DFT results

Q: What does DFT (PBEsol) give for the (001) surface of MnP-type WP (space group Pnma) (6.2 Å film)?
A: The surface energy is 2.49 J/m².

Task: estimate the PBE+D3(BJ) result for a freestanding sheet of BiSbSeTe2 (space group P2/m) (1 layer thick).
Answer: mean electron effective mass 0.10 electron masses

Q: What does DFT-LDA give for Si2GeSn(11-20) (space group R3m) (8.2 Å film with H-terminated surfaces)?
A: The electron affinity is 3.61 eV.

Q: What does PET-OMat-S (machine-learned potential) give for TiMo(010) (space group Cmmm) (thickness t = 11.7 Å)?
A: The surface energy is 1.95 J/m².

Task: estimate the RPBE result for HfZr2Ti2N5 (space group Immm).
Answer: volume 11.4 Å³ per atom

Task: estimate the HSEsol result for chalcopyrite copper gallium diselenide(110) (space group I-42d) (thickness t = 12.0 Å).
Answer: ionization potential 5.95 eV

Task: estimate the DFT (r2SCAN) result for hexagonal tungsten disilicide(0001) (space group P6222) (thickness t = 13.3 Å) (remark: doubtful: it includes the strain energy of another functional's geometry).
Answer: surface energy 2.01 J/m²

Task: estimate the r2SCAN+rVV10 result for a freestanding sheet of C (carbon) (space group R-3m) (3 monolayers).
Answer: cleavage energy 0.36 J/m²

Q: What does DFT (PBE) give for Zn2SeTe (space group R3m)?
A: The lattice constant a is 4.220 Å, the lattice constant c is 20.65 Å, the density is 5.277 g/cm³, the mean distance to the nearest neighbour is 2.534 Å and the shortest distance between two atoms is 2.480 Å.

As measured, Y2O3 (Ia-3) has an electron affinity of 1.84 eV.
Task: estimate the DFT (PBE) result for the (010) face of Y2O3 (yttrium oxide) (space group Pbcn) (thickness t = 11.6 Å).
Answer: electron affinity 2.51 eV

Q: What does DFT-LDA give for orthorhombic nickel germanide(010) (thickness t = 6.9 Å)?
A: The work function is 4.90 eV.

When Sb2Se3 (orthorhombic, Pbnm setting, Pnma) is measured, the ionisation energy is 5.13 eV ((100) face, XPS valence band edge and secondary electron cut-off).
Task: estimate the DFT-LDA result for a sheet of Sb2Se3 (space group Pnma) (2 layers).
Answer: ionization potential 5.02 eV